Calculated properties

DFT (r2SCAN) predicts that Ba₂OTe (space group #129) has a lattice parameter a of 5.070 Å, a lattice constant c of 10.06 Å, a density of 5.373 g/cm^3 and an average nearest-neighbor distance of 2.795 Å. In experiments on it, a = 5.034, c = 9.944 Å (single crystal, 200 K, single-crystal X-ray diffraction).
hybrid DFT (HSE06) gives Mg₆SeTe₅ (space group #146) a lattice parameter a of 7.823 Å, a lattice constant c of 22.01 Å, a density of 3.684 g/cm^3, an average nearest-neighbor distance of 2.709 Å, a minimum first-shell coordination distance d_min of Te of 2.773 Å and a largest Te–ligand distance in the first coordination shell of 2.812 Å.
DFT (r2SCAN) predicts that ordered Sn₀.₃₇₅Si₀.₁₂₅Ge₀.₅ (space group #38) (biaxial ε∥ = +0.5%, (100) plane) has a lattice parameter a of 4.219 Å, a b of 8.507 Å, a lattice constant c of 12.09 Å, a density of 5.164 g/cm^3, an average nearest-neighbor distance of 2.541 Å and a minimum first-shell coordination distance d_min of Si of 2.520 Å.
DFT (r2SCAN) gives NbIr3 (space group P63/mmc) a lattice parameter a of 5.544 Å, a lattice constant c of 4.455 Å, a density of 18.75 g/cm^3 and an average nearest-neighbor distance of 2.735 Å. Experiment gives NbIr3 (L12, Pm-3m) a density of 18.8 g/cm³.
DFT (r2SCAN) gives Ta2Mo (space group P4/mmm) a lattice parameter a of 3.235 Å, a lattice constant c of 9.805 Å, a density of 14.82 g/cm^3, an average nearest-neighbor distance of 2.787 Å and a Ta–neighbour distance averaged over the 8 closest atoms of 2.826 Å.
DFT (r2SCAN) gives ordered Hf₀.₅Ti₀.₅Al (space group #123) a lattice parameter a of 4.096 Å, a lattice constant c of 4.139 Å, a density of 6.704 g/cm^3 and an average nearest-neighbor distance of 2.896 Å.
DFT (r2SCAN) gives ZnBeS₂ (space group #8) a lattice parameter a of 11.98 Å, a b of 3.611 Å, a lattice constant c of 6.316 Å, a density of 3.413 g/cm^3, an average nearest-neighbor distance of 2.165 Å and a cell angle beta (conventional cell) of 99.55 degrees.
DFT (r2SCAN) predicts that MgZn2CdS2Se2 (space group Pm) (remark: doubtful: a label or description may not fit the structure that was computed) has a lattice parameter a of 7.030 Å and a lattice constant c of 7.031 Å.
DFT (r2SCAN) predicts that AlGa₂As₃ (space group #119) has a lattice parameter a of 4.014 Å, a lattice constant c of 16.98 Å, a density of 4.750 g/cm^3, an average nearest-neighbor distance of 2.454 Å, a minimum first-shell coordination distance d_min of Ga of 2.454 Å and a largest Ga–ligand distance in the first coordination shell of 2.459 Å.
DFT (r2SCAN) gives Zn₂Pt (space group #164) a lattice parameter a of 2.832 Å, a lattice constant c of 6.298 Å, a density of 12.37 g/cm^3 and an average nearest-neighbor distance of 2.647 Å.
r²SCAN+rVV10 gives PtSBr₂ (space group #11) (biaxial ε∥ = +1%, (100) plane) a lattice parameter a of 7.503 Å, a b of 3.528 Å, a lattice constant c of 7.697 Å, a density of 6.430 g/cm^3, an average nearest-neighbor distance of 2.340 Å and a minimum first-shell coordination distance d_min of Pt of 2.299 Å.
DFT (PBEsol) gives In3Ga2Bi2 (space group C2/m) a lattice parameter a of 17.38 Å, a b of 4.506 Å, a lattice constant c of 4.766 Å, a density of 8.079 g/cm^3, an average nearest-neighbor distance of 2.772 Å and a cell angle beta (conventional cell) of 96.75 degrees.
r²SCAN+rVV10 gives MoOBr₂I₂ (space group #12) (biaxial ε∥ = +0.75%, (001) plane) a lattice parameter a of 13.25 Å, a b of 3.775 Å, a lattice constant c of 9.174 Å, a density of 5.175 g/cm^3, an average nearest-neighbor distance of 2.359 Å and a minimum first-shell coordination distance d_min of I of 2.712 Å.
hybrid DFT (HSE06) gives wurtzite GaN a lattice parameter a of 3.185 Å, a lattice constant c of 5.178 Å, a density of 6.114 g/cm^3, an average nearest-neighbor distance of 1.945 Å, a minimum first-shell coordination distance d_min of N of 1.945 Å and a largest N–ligand distance in the first coordination shell of 1.953 Å. When it is measured, a = 3.18, c = 5.17 Å and the density is 6.1 g/cm³ (wurtzite, 300 K).
hybrid DFT (HSE06) predicts that CrYF₆ (space group #148) (biaxial ε∥ = -1.5%, (0001) plane) has a lattice parameter a of 5.675 Å, a density of 3.204 g/cm^3, an average nearest-neighbor distance of 1.937 Å, a minimum first-shell coordination distance d_min of Y of 2.168 Å and a largest Y–ligand distance in the first coordination shell of 2.168 Å.
r²SCAN+rVV10 gives β-KrF₂ a lattice parameter a of 4.480 Å, a lattice constant c of 5.733 Å, a density of 3.515 g/cm^3 and an average nearest-neighbor distance of 1.900 Å. In experiments on it, a = 4.585, c = 5.827 Å (193 K). In experiments on KrF2 (tetragonal), the density is 3.24 g/cm³ (298 K).
hybrid DFT (HSE06) predicts that orthorhombic tridymite (SiO₂) (space group #20) (1.5 GPa) has a lattice parameter a of 4.865 Å, a b of 8.769 Å, a lattice constant c of 8.113 Å, a density of 2.306 g/cm^3, an average nearest-neighbor distance of 1.603 Å and a minimum first-shell coordination distance d_min of O of 1.598 Å. In experiments on SiO2 (C2221), a = 5.034, b = 8.755, c = 8.212 Å (diffraction, on the paper's own axes). In experiments on SiO2 (α-tridymite, C2221) at ambient pressure, the density is 2.26 g/cm³ (natural mineral).
DFT (r2SCAN) gives GaIn₂P₃ (space group #119) (biaxial ε∥ = -2.25%, (001) plane) a lattice parameter a of 3.968 Å, a lattice constant c of 17.73 Å, a density of 4.669 g/cm^3, an average nearest-neighbor distance of 2.450 Å, a minimum first-shell coordination distance d_min of Ga of 2.381 Å and a largest Ga–ligand distance in the first coordination shell of 2.381 Å.
DFT (r2SCAN) gives TaGe2 (space group P6222) (at 10 GPa) a lattice parameter a of 4.866 Å, a lattice constant c of 6.660 Å, a density of 11.90 g/cm^3, an average nearest-neighbor distance of 2.619 Å, a minimum first-shell coordination distance d_min of Ge of 2.612 Å and a largest Ge–ligand distance in the first coordination shell of 2.838 Å. In the lab, TaGe2 (C40, P6222) at ambient pressure shows a = 4.96, c = 6.75 Å. In the lab, TaGe2 (CrSi2 type, P6222) at ambient pressure shows a density of 11.392 g/cm³ (X-ray density).
DFT (r2SCAN) gives YVO4 (space group I41/amd) (-4.5% biaxial strain in the (001) plane) a lattice parameter a of 6.808 Å, a lattice constant c of 6.482 Å, a density of 4.507 g/cm^3, an average nearest-neighbor distance of 1.775 Å, a minimum first-shell coordination distance d_min of Y of 2.188 Å and a largest Y–ligand distance in the first coordination shell of 2.481 Å. Experimentally, unstrained YVO4 (I41/amd) has a = 7.119, c = 6.29 Å (single crystal, 300 K). Experimentally, unstrained YVO4 (zircon, I41/amd) has a density of 4.23 g/cm³ (single crystal).
DFT (r2SCAN) gives ordered Sn₀.₁₂₅Si₀.₈₇₅ (space group #146) (biaxial ε∥ = +3%, (0001) plane) a lattice parameter a of 9.989 Å, a lattice constant c of 5.699 Å, a density of 3.190 g/cm^3, an average nearest-neighbor distance of 2.399 Å, a minimum first-shell coordination distance d_min of Si of 2.339 Å and a largest Si–ligand distance in the first coordination shell of 2.658 Å.
DFT (r2SCAN) predicts that CuNiRuTi₃ (space group #99) has a lattice parameter a of 3.059 Å, a lattice constant c of 8.984 Å, a density of 7.246 g/cm^3, an average nearest-neighbor distance of 2.622 Å and a Ni–neighbour distance averaged over the 8 closest atoms of 2.606 Å.
hybrid DFT (HSE06) predicts that ordered Cd₀.₇₅Zn₀.₂₅S₀.₇₅Te₀.₂₅ (space group #6) (biaxial ε∥ = +0.5%, (010) plane) has a lattice parameter a of 6.879 Å, a b of 4.203 Å, a lattice constant c of 7.305 Å, a density of 4.925 g/cm^3, an average nearest-neighbor distance of 2.492 Å and a minimum first-shell coordination distance d_min of S of 2.342 Å.
DFT (r2SCAN) gives AlPS₃Se (space group #1) (biaxial ε∥ = +0.8%, (001) plane) a lattice parameter a of 5.685 Å, a b of 5.792 Å, a lattice constant c of 5.908 Å, a density of 2.686 g/cm^3, an average nearest-neighbor distance of 2.120 Å and a minimum first-shell coordination distance d_min of Al of 2.276 Å.